Computed values

| Crystal | Space group | System | Method | Remark | Mean atomic volume [A^3/atom] | measured |
|---|---|---|---|---|---|---|
| PbRe$_{2}$O$_{6}$ | P-31m | - | SOGGA | doubtful | 13.9 | - |
| Mg$_{4}$SnS$_{5}$ | Immm | - | optB88-vdW | - | 19.8 | - |
| InAu$_{2}$AsS$_{4}$ | P1 | at 4 GPa | GGA-PBEsol | - | 19.9 | - |
| TaRuAu | I4mm | - | MACE-MPA-0 (machine-learned potential) | - | 16.5 | - |
| alpha-TiPt | - | +4.5% uniaxial strain along [001] | MEAM (force field) | - | 16.0 | unstrained TiPt (Pm-3m): volume = 16.26 Å³/atom (diffraction) |
| AlGaP$_{2}$O$_{8}$ | C2 | - | r2SCAN+D3(BJ)-ATM | - | 13.7 | - |
| ZnHg$_{3}$Se$_{2}$STe | Pm | - | PET-OMat-S (machine-learned potential) | - | 29.3 | - |
| TaW$_{2}$N$_{3}$ | P4/mmm | - | MS1 | - | 11.8 | - |
| HfZr2Pt3Ni3Zn3 | Imm2 | - | GGA-PBEsol | - | 15.0 | - |
| Cd$_{2}$SiGeN$_{4}$ | I-4 | - | vdW-DF3-opt1 | - | 12.5 | - |
| AlSiP | P3m1 | -4.5% uniaxial strain along [0001] | GGA-PBEsol | - | 19.9 | - |
| Cd2Si3GeO10 | P-1 | - | r²SCAN | - | 10.4 | - |
| SrMgIn$_{2}$Zn$_{2}$ | P-3m1 | - | GGA-PBEsol | - | 23.0 | - |
| ordered Al$_{0.5}$In$_{0.5}$Se | Cm | - | r²SCAN | - | 23.4 | - |
| BaLuO$_{6}$I | P312 | - | MACE-MPA-0 (machine-learned potential) | - | 17.1 | - |
| orthorhombic lanthanum indate | Pnma | -0.75% uniaxial strain along [100] | r2SCAN0 | - | 13.8 | unstrained LaInO3 (Pnma): volume = 13.97 Å³/atom (295 K, diffraction) |
| NaCl-type scandium monosulfide | - | +2.4% uniaxial strain along [110] | r2SCAN-L | - | 17.8 | unstrained ScS (Fm-3m): volume = 17.23 Å³/atom (diffraction) |
| K2PbHfTe4 | P2/m | at 1 GPa | r²SCAN | - | 34.2 | - |
| beryllium selenide (BeSe) | P4/nmm | -1% uniaxial strain along [100] | r2SCAN+D3(BJ) | - | 18.3 | - |
| vacancy-ordered double perovskite cesium hexabromostannate | - | - | PET-OMat-S (machine-learned potential) | - | 39.8 | - |
| manganese aluminum (MnAl) | Pm-3m | - | optPBE-vdW | - | 12.8 | - |
| HfSn$_{2}$Se$_{6}$ | C2/m | - | vdW-DF-cx | - | 25.5 | - |
| Zr$_{3}$PdAu$_{5}$Al$_{3}$ | Imm2 | - | r2SCAN+rVV10 | - | 17.6 | - |
| ZrMo$_{2}$SiC$_{4}$ | P3m1 | - | GGA-PBEsol | - | 12.7 | - |